Simulation summary

rhombohedral CoNiCu₂ (space group R3̄m, #166) was studied in EAM (force field), where its volume equals 11.4 Å^3/atom. Within PBE, Al is found to have a volume of 16.4 Å^3/atom. When Al (Fm-3m) is measured, the volume is 16.41 Å³/atom (diffraction). rhombohedral CrMoC₂ (space group R3̄m, #166) (-2% isotropic strain within the (0001) plane) was studied in PBE, where its volume equals 9.4 Å^3/atom. Within PBE+D3, orthorhombic Ag₂CuSn (space group Pmm2, #25) (+1% isotropic strain within the (010) plane) is found to have a volume of 17.6 Å^3/atom. monoclinic CoCu₂Al (space group P2/m, #10) was studied in PBE, where its volume equals 12.0 Å^3/atom. tetragonal Ni₆MgAlC₂ (space group P4/mmm, #123) (15 GPa) was studied in PBE, where its volume equals 10.2 Å^3/atom. Within PBE, monoclinic CrMnB₈ (space group C2/m, #12) is found to have a volume of 7.4 Å^3/atom. monoclinic Fe₂Co₂BC (space group Pm, #6) (uniaxial strain ∥ [100]: -1.5%) was studied in PBEsol, where its volume equals 9.2 Å^3/atom. Within PET-OMAD-S (machine-learned potential), tetragonal CaSrSn₂O₆ (space group P4/mmm, #123) (12 GPa) is found to have a volume of 12.3 Å^3/atom. hexagonal InAlSn₄N₂ (space group P6̄m2, #187) was studied in SevenNet-0 (machine-learned potential), where its volume equals 21.6 Å^3/atom. Within PBEsol, wurtzite InN (space group P63mc) (+1.5% uniaxial strain along [1-100]) is found to have a volume of 15.5 Å^3/atom. In the lab, unstrained InN (P63mc) shows a volume of 15.39 Å³/atom (diffraction). Within PBE, wurtzite ZnS (space group P63mc) is found to have a volume of 20.2 Å^3/atom. In the lab, ZnS (P63mc) shows a volume of 19.81 Å³/atom (diffraction). Within rigid-ion Morse (force field), BaCaTi2O6 (space group Pmm2) (remark: doubtful) is found to have a volume of 12.1 Å^3/atom. YNbO4 (space group P21) (-2.4% biaxial strain in the (100) plane) was studied in MACE-MPA-0 (machine-learned potential), where its volume equals 12.1 Å^3/atom. Measurements on unstrained YNbO4 (C2/c) find a volume of 12.22 Å³/atom (diffraction). Within LDA, CuAu-ordered GaAs₀.₅Sb₀.₅ is found to have a volume of 24.9 Å^3/atom. cubic HfS₂ (space group Pa3̄, #205) was studied in r2SCAN+rVV10, where its volume equals 20.3 Å^3/atom.